compound; symmetry; case; functional; remark; result; expt.
NiSiP4; P2/m; -; r²SCAN; -; volume 15.0 Å³/atom; -
La2O2Se; I4/mmm; temperature: 300; Boltzmann equation in PET-MAD, on a structure that the potential relaxed and DFT didn't; -; "mean lattice thermal conductivity at 300 K by the Boltzmann equation in a learned potential 8.76 W/(m K); lattice thermal conductivity in its best direction at 300 K by the Boltzmann equation in a learned potential 11.41 W/(m K); lattice thermal conductivity in its worst direction at 300 K by the Boltzmann equation in a learned potential 3.45 W/(m K); ratio of the best direction's lattice thermal conductivity to the worst's at 300 K by the Boltzmann equation in a learned potential 3.31; mean lattice thermal conductivity with one isotope of each element at 300 K by the Boltzmann equation in a learned potential 8.87 W/(m K); mean width of the phonons, as a share of their frequency, at 300 K by the Boltzmann equation in a learned potential 1.5 %"; -
Rb2Cd2TeO6; #12; -; r²SCAN; -; theoretical least direct gap 2.32 eV; -
NdCo2B2; #14; -; r²SCAN; -; "density 7.56 g/cm³; energy above competing phases 55 meV/atom; states at Fermi level 0.44 per eV per atom"; -
defect chalcopyrite CdGa2Se4; I-4; -; G0W0 with the Wannier-Mott model (from r2SCAN); with the binding by the Wannier-Mott model; theoretical optical gap by G0W0 and the Bethe-Salpeter equation 2.76 eV; band gap = 2.43 eV
Y2Bi4O9; #21; -; a calculation of effective masses (r2SCAN on HSE06's structure, without spin-orbit coupling); -; distance from the holes' edge to the other spin's 0.00 eV; -
Sc2NS; P63/mmc; -; r²SCAN; -; phonon-limited resistivity at 300 K 27.3 μΩ cm; -
AgInSiTe4; #82; -; at 0 K, r2SCAN; -; "largest clamped Pockels coefficient r 7.68 pm/V; largest clamped n³r 217.7 pm/V; largest clamped n³r over the permittivity along the field 18.83 pm/V"; -
BaNiSn3; #107; -; r²SCAN; -; "mean absorption of a small sphere in water from 700 to 1350 nm 5.0 μm² per μm³; mean absorption of a small sphere in water from 400 to 700 nm 15.6 μm² per μm³"; -
Sr5Mg6Hg4P10; #12; -; r²SCAN; -; theoretical least direct gap 1.21 eV; -
NaHgVO4; Cmcm; -; r2SCAN+rVV10; -; net magnetic moment 0.00 μB/atom; -
Nb2Be3; #43; -; r²SCAN; -; net magnetic moment 0.00 μB/atom; -
Lu2BiAs; #194; -; r²SCAN; -; theoretical band gap 0.00 eV; -
SrCd; #221; -; PBEsol with the coupling to phonons; -; Sommerfeld coefficient γ 4.54 mJ/(mol K²); -
CaIn2P2; #194; -; r2SCAN+rVV10; -; "density-of-states mass of the electrons 0.61 mₑ; electron mass in the lightest direction 0.24 mₑ; electron mass in the heaviest direction 0.35 mₑ; electrons' distance to the next band at their edge 0.27 eV; density-of-states mass of the holes 0.39 mₑ; hole mass in the lightest direction 0.09 mₑ"; -
VO; Pmmn; -; r2SCAN, at 300 K with vibrations; -; volume at 300 K with vibrations by r2SCAN 9.84 Å³ per atom; VO (Fm-3m): volume = 8.57 Å³/atom (diffraction)